Formula  Symmetry  Case  Functional  Remark  Result  measured
Sn2Ta2O7  C2/m  +3% biaxial strain in the (001) plane  PBEsol  -  cell volume per atom 14.1 Å³ per atom  unstrained Sn2Ta2O7 (Fd-3m): volume = 13.04 Å³/atom (diffraction)
cubic SmIr3B  Pm-3m  -1.5% biaxial strain in the (001) plane  PBEsol  -  cell volume per atom 14.6 Å³ per atom  -
orthorhombic Y3ZrAs4  Cmmm  -  r²SCAN  without LO-TO splitting  highest-frequency Γ mode without LO–TO splitting 227 cm⁻¹  -
Sn2H6Cl5SeTa  Cmc21  -  PET-MAD-S 1.6+D3(BJ) (machine-learned potential)  -  cell volume per atom 21.7 Å³ per atom  -
tetragonal La6Sn3Se2  I4/mmm  -  PBEsol  -  heat of formation -0.88 eV atom⁻¹  -
CoPd4Ni2Ag  P4mm  -  PBEsol  -  cell volume per atom 13.4 Å³ per atom  -
monoclinic Ir3AgCu4  Cm  -1% biaxial strain in the (001) plane  PET-OMAD-S (machine-learned potential)  -  strain-induced change in total energy 2.934 meV atom⁻¹; avg. in-plane stress (+ = tension) -3.671 GPa  -
Sn3Ge5Pb6  Cm  -  LDA  doubtful: it includes the strain energy of another functional's geometry  heat of formation 0.20 eV atom⁻¹  -
Na2MgSiS4  I-42m  on the lattice of Na2MgGeS4  PET-MAD-S 1.6+D3(BJ) (machine-learned potential)  -  isotropic shear modulus μ (Hill approximation) 16.21 GPa; VRH-averaged elastic modulus E 42.02 GPa; elastic tensor component C11 51.84 GPa; elastic tensor component C12 23.17 GPa; elastic tensor component C13 13.87 GPa; elastic tensor component C33 115.7 GPa  -
cubic ordered Al0.75Ga0.25N  Pm-3m  -  PBEsol  -  median photon energy of the optical transitions 8.700 eV  -
tetragonal carbon dioxide (CO2)  P4_2/mnm  -  r²SCAN+rVV10  doubtful  cell volume per atom 13.5 Å³ per atom  CO2 (Pa-3): volume = 14.82 Å³/atom (150 K, diffraction)
CdCu4In  F-43m  -  r²SCAN-L  -  N(E) within ~0.2 eV of EF 0.402 states/eV per atom  -
orthorhombic ordered PbS0.5Te0.5  Amm2  -  r²SCAN+rVV10  -  cell volume per atom 30.1 Å³ per atom  -
cubic TaRhCoZn  F-43m  -  LDA  -  N(E) within ~0.2 eV of EF 0.887 states/eV per atom; Fermi velocity averaged over the Fermi surface 2.506 10⁵ m/s; largest local magnetic moment (spin contribution) 0.000 Bohr magnetons  -
tetragonal Zr3Co2Cu  P4/mmm  +1% biaxial strain in the (001) plane, other dimensions held  PBEsol  -  N(E) within ~0.2 eV of EF 0.946 states/eV per atom; strain-induced change in total energy 2.704 meV atom⁻¹; avg. in-plane stress (+ = tension) 3.260 GPa  -
tetragonal K2TaAlO6  P4/mmm  P4/mmm order with 33% unlike pairs  r²SCAN  -  calculated band-gap energy 0.00 eV  -